Calculated properties

Q: What does r2SCAN give for cubic potassium antimonide (at 4 gigapascals)?
A: The cell volume per atom is 31.6 Å³ per atom.
In experiments on K3Sb (Fm-3m) at ambient pressure, the volume is 38.29 Å³/atom (diffraction).

Q: What does LDA give for magnesium metatitanate (MgTiO₃) in P4mm, no. 99?
A: The cell volume per atom is 11.7 Å³ per atom.
When MgTiO3 (R-3) is measured, the volume is 10.26 Å³/atom (diffraction).

Task: estimate the r2SCAN result for Na5LiS6 in Amm2 (-1.5% biaxial strain in the (001) plane).
Answer: cell volume per atom 21.0 Å³ per atom

Q: What does PW91 give for RhCo in R-3m, no. 166 (ε_biax = +2.4% in the (11-20) plane)?
A: The cell volume per atom is 13.2 Å³ per atom.

Q: What does PBE give for AuInS₂ in P3m1, no. 156?
A: The cell volume per atom is 26.6 Å³ per atom.

Q: What does PBEsol give for Na₃Ag₃O₂I₂ in P-4m2, no. 115 (ε_biax = -2% in the (001) plane)?
A: The cell volume per atom is 19.0 Å³ per atom.

Task: estimate the BLYP result for HfWO4 in P4/mmm.
Answer: cell volume per atom 10.9 Å³ per atom

Task: estimate the PBEsol result for ordered Zr₀.₂₅Ti₀.₇₅Si in Pm, no. 6 (ε_biax = -0.75% in the (001) plane).
Answer: cell volume per atom 15.1 Å³ per atom

Task: estimate the PBEsol result for ordered Cd₀.₇₅Hg₀.₂₅Te in Cm, no. 8 (ε_biax = -1% in the (100) plane).
Answer: cell volume per atom 33.9 Å³ per atom

Task: estimate the PBEsol result for reidite-type hafnium orthosilicate.
Answer: cell volume per atom 9.7 Å³ per atom
As measured, HfSiO4 (I41/amd) has a volume of 10.73 Å³/atom (diffraction).

Task: estimate the SevenNet-0 (machine-learned potential) result for ordered AlTa₀.₅Nb₀.₅Se₄ in C2/m, no. 12.
Answer: cell volume per atom 22.2 Å³ per atom

Q: What does GFN1-xTB (tight binding) give for AlB3N4 in P-6m2 (at 4 GPa)?
A: The cell volume per atom is 9.8 Å³ per atom.

Q: What does SevenNet-0 (machine-learned potential) give for sillimanite (Al2SiO5) in Pnma?
A: The cell volume per atom is 10.7 Å³ per atom.
As measured, Al2SiO5 (Pnma) has a volume of 10.38 Å³/atom (298 K, diffraction).

Task: estimate the LDA result for rhombohedral antimony triselenide in R-3m, no. 166.
Answer: cell volume per atom 25.3 Å³ per atom
When Sb2Se3 (Pnma) is measured, the volume is 26.92 Å³/atom (diffraction).

Task: estimate the LDA result for Li₇TaS₆ in R3, no. 146.
Answer: cell volume per atom 16.2 Å³ per atom

Task: estimate the PET-MAD-S 1.6+D3(BJ) (machine-learned potential) result for In₂GaN₃ in Cm, no. 8 (under uniaxial strain of +1.2% in the [001] direction).
Answer: cell volume per atom 14.0 Å³ per atom